Computed values

We ran PBE on the (11-20) surface plane of RhCo in P-6m2, No. 187 (6.6 Å slab) and found that its work function is 4.4 eV.

When the (111) surface plane of fcc Cu (8.3 Å slab) is calculated with RPBE, the work function is 4.5 eV. As measured, it has a work function of 4.76 eV ((111) face, photoelectric).

When the (010) surface plane of Ge2BiSbTe5 in Cm, No. 8 (9.1 Å slab) is calculated with PBE, the work function is 4.6 eV.

When the (110) surface of B2 HfRu in Pm-3m (6.8 Å film) is calculated with r2SCAN, the work function is 4.5 eV.

When the (010) surface plane of LaTiSi2 in Pmc21, No. 26 (18.9 Å slab) is calculated with PBE, the work function is 2.7 eV.

When the (0001) surface of ReRu3 in P63/mmc (6.4 Å film) is calculated with PBEsol, the work function is 5.0 eV.

When a 2D form of FeSe in P4/nmm, No. 129 (1L nanosheet) is calculated with revPBE (remark: doubtful), the work function is 4.1 eV. In experiments on FeSe (P4/nmm), the work function is 5.05 eV (on the (001) face, by laser photoemission, on a cleaved crystal).

We ran PBEsol on the (110) surface plane of tetragonal WB (4.4 Å slab) and found that its work function is 4.8 eV.